Calculated properties

compound, space group, case, theory, remark, result, measured
As2Be2Ca, P-3m1, -, PBEsol, -, V/N 17.3 Å^3/atom, -
MgO (magnesium oxide), P4_2/mnm, -1.5% uniaxial strain along [110], rigid-ion Morse (force field), -, V/N 12.5 Å^3/atom, "unstrained MgO (Fm-3m): volume = 9.35 Å³/atom (300 K, diffraction)"
Sb2Zn, Pna2_1, -, HSEsol+SOC, -, calculated Eg^dir 1.328 eV, -
SeO2 (selenium dioxide), Fdd2, -, r2SCAN, -, V/N 14.0 Å^3/atom, "SeO2 (P42/mbc): volume = 14.65 Å³/atom (173 K, diffraction)"
Bi2K3LuO8, P-3m1, -, PBEsol, -, V/N 17.7 Å^3/atom, -
Ca2Co3Au, R-3m, +1% biaxial strain in the (10-10) plane, CHGNet 0.3.0 (machine-learned potential), without LO-TO splitting, highest optical phonon frequency at Γ 211 cm-1, -
BiNY2, P4/nmm, +2% biaxial strain in the (110) plane, HSE06, -, energy difference ΔE with respect to the unstrained lattice 10.30 meV/atom; mean biaxial stress (tension positive) 3.386 GPa, -
AsNbP, P4/nmm, -, LDA, -, DOS near EF (about ±0.2 eV) 0.406 states/eV per atom, -
RbTe, Pbam, -, HSE06, -, calculated bandgap energy 1.63 eV, -
Al2LiMg3Zn6, R3m, -, MACE-MPA-0 (machine-learned potential), -, V/N 16.9 Å^3/atom, -
Hg3ZnSTe3, R3m, -, r2SCAN, -, cell length a 8.903 Å; unit cell dimension c 10.88 Å; density ρ 7.219 g/cm^3; average nearest-neighbor distance 2.583 Å, -
CaMgPSbSr, Cmc2_1, -, LDA, -, effective mass of electrons 0.29 m_e, -
InN2Ti4Zn, P-6m2, -, HSE06, -, incompressibility 155 GPa, -
HfMoSi, Ima2, -, PET-OMat-S (machine-learned potential), -, formation enthalpy -0.51 eV atom⁻¹, -
CdSnO3 (cadmium metastannate), P2_1/m, -0.75% uniaxial strain along [010], HSE12, -, calculated Eg^dir 2.914 eV, unstrained CdSnO3 (Pnma): optical gap = 3.0 eV (at an unstated temperature)
Sn2TaV, I4mm, at 3 GPa, LDA, -, DOS near EF (about ±0.2 eV) 0.896 states/eV per atom; average Fermi velocity 3.038 10⁵ m/s, -